First-principles data

Task: estimate the r²SCAN result for Si2CNF in P3m1.
Answer: crystallographic density D_x 2.96 g/cc, formation energy with respect to competing phases 136 meV atom⁻¹ and E_coh 5.82 eV per atom

Q: What does r2SCAN+rVV10 give for Mo3CoP4 (molybdenum cobalt phosphide) in Pm?
A: The cell volume per atom is 14 Å3/atom.

Task: estimate the r²SCAN result for Cd3Cr9S16 (cadmium chromium sulfide) in Cmc21.
Answer: formation energy from the elements -1.0 eV per atom

Task: estimate the r²SCAN result for YMnNi2As2 in P-3m1.
Answer: maximum local magnetic moment 3.83 μB, saturation magnetization 0.00 T, absolute value of the spin polarization at E_F 0.00 % and FM stabilisation energy against the most favourable competing order -11.1 meV per magnetic atom

Task: estimate the diffusion Monte Carlo on cohesion (with LDA's fixed nodes, against r2SCAN+rVV10) result for tetrafluorosilane in I-43m.
Answer: diffusion Monte Carlo correction to the cohesive energy 0.04 eV per atom

Task: estimate the r2SCAN+U result for CoMnO2(BO3) in P21/c.
Answer: formation energy from the elements -1.8 eV per atom

Q: What does r2SCAN+rVV10 give for AsTeO4Br in P21/m?
A: The total magnetic moment per atom is 0.0 Bohr magnetons per atom.

Task: estimate the r2SCAN+rVV10 result for CdMn4Se5 (cadmium manganese selenide) in Cmcm.
Answer: crystallographic density D_x 5.95 g/cc, formation energy with respect to competing phases 33 meV atom⁻¹ and E_coh 3.72 eV per atom

Q: What does r²SCAN give for KYGe2 (potassium yttrium germanide) in Cmcm (non-spin-polarized)?
A: The crystallographic density D_x is 3.98 g/cc, the E_coh is 3.69 eV per atom and the density of states at the Fermi level is 0.719 per eV per atom.

Experiment gives RbF (rock-salt, Fm-3m) a formation enthalpy of -549.1 kJ/mol (298 K).
Task: estimate the r²SCAN result for rubidium fluoride in Cmcm.
Answer: formation energy from the elements -2.8 eV per atom

Q: What does HSE give for BaSrTc2O6 (barium strontium technetium oxide) in I4/mmm?
A: The calculated bandgap is 2.9 eV.

As measured, GaN (P63mc) has a volume of 11.52 Å³/atom (diffraction).
Task: estimate the r²SCAN result for GaN in Pbam.
Answer: cell volume per atom 12 Å3/atom